K2NHS2O6 (C2/c): calculated and measured properties

Density: calculated: r²SCAN 2.52 g/cm³ | measured: 2.49 g/cm³ (monoclinic, single crystal); 2.515 g/cm³
Volume: calculated: r²SCAN 13.9 Å³/atom | measured: 13.85 Å³/atom (diffraction)